Within GGA-PBEsol, Al3PtIr2Ti3 (P-62m) is found to have a V/N of 15 A^3/atom. Within LDA, InRhPtSc (F-43m) is found to have a V/N of 16 A^3/atom. Measurements on AgInTe2 (I-42d) find a volume of 33.02 Å³/atom (diffraction). Within PBEsol+D3(BJ), silver indium telluride (R3m) is found to have a V/N of 32 A^3/atom. Within PET-OMat-S+D3(BJ) (machine-learned potential), TaLi7O6 (R3) is found to have a V/N of 9 A^3/atom. Within rev-vdW-DF2, TiZrS4 (P-3m1) is found to have a V/N of 21 A^3/atom. CuRhAg2 (P4mm) was studied in MS1, where its V/N equals 15 A^3/atom. LiSr2AgP2 (P-6m2) was studied in r²SCAN, where its V/N equals 23 A^3/atom. Within B3LYP, AlRhZrSr (F-43m) is found to have a V/N of 20 A^3/atom. Ti3MoWAl (I4/mmm) was studied in GGA-PBEsol, where its V/N equals 16 A^3/atom. Within Stillinger-Weber (force field), ZnHg2CdS4 (Cm) (-1.5% [100] uniaxial strain) is found to have a V/N of 23 A^3/atom. Within PET-OMAD-S (machine-learned potential), Zr3BC3 (P4/mmm) is found to have a V/N of 12 A^3/atom. Within r²SCAN, Si2C3 (I-4m2) (at a pressure of 5 GPa) is found to have a V/N of 9 A^3/atom. Ru9Mo2Nb (P-3m1) was studied in r²SCAN+rVV10, where its V/N equals 14 A^3/atom. ZnCa3O (Pm-3m) was studied in LDA, where its V/N equals 21 A^3/atom. Co2Sc3Mg (P4/mmm) was studied in PET-OMat-S (machine-learned potential), where its V/N equals 18 A^3/atom. Within LDA, Pd2W (Immm) is found to have a V/N of 14 A^3/atom.